Be2B2O5 (C2/c) by PBE → formation energy -2.51 eV per atom
Ho3Pd3GaGe2 (P-62m) by PBE → cell volume per atom 19.3 Å³/atom
YSb3F12 (Cm) by r2SCAN+D3 → cell volume per atom 15.2 Å³/atom
Ge (Fmmm) by PBE → formation energy 0.24 eV per atom
Li2AuBi (F-43m) by PBE → formation energy -0.45 eV per atom
CdI2-type ZrSe2 by r2SCAN → magnetic moment 0.00 μ_B/atom
Li2TaF7 (R3m) by r2SCAN → magnetic moment 0.00 μ_B/atom
Mg3Fe2H14 (P-3) by r2SCAN → formation energy -0.10 eV per atom
GdAu2In (Fm-3m) by the Hubbard-I limit (on PBEsol, with multiplets scaled to measurement) → f-ion valence in the Hubbard-I approximation 3, VB → f electron transfer energy in the Hubbard-I limit 4.6 eV
W11Mo2C13 (P-6m2) by r2SCAN → formation energy -0.17 eV per atom
ScOCl (Pmmn) by optB86b-vdW → formation energy -3.18 eV per atom [expt.: formation enthalpy = -957.3 kJ/mol (298 K)]
Gd3Pt4Se (P4/mmm) by r2SCAN → G-modulus 52 GPa, E-modulus 136 GPa
CoGeO3 (C2/c) by r2SCAN+rVV10 → cell volume per atom 10.9 Å³/atom [expt.: volume = 11.11 Å³/atom (diffraction)]
TlCrCl3 (I4/m) by PBE → magnetic moment 0.00 μ_B/atom
Cu2AuSn (Pmmn) by r2SCAN → bulk modulus B 118 GPa
AgPaSe3 (Cmcm) by r2SCAN+D4 → formation energy -1.12 eV per atom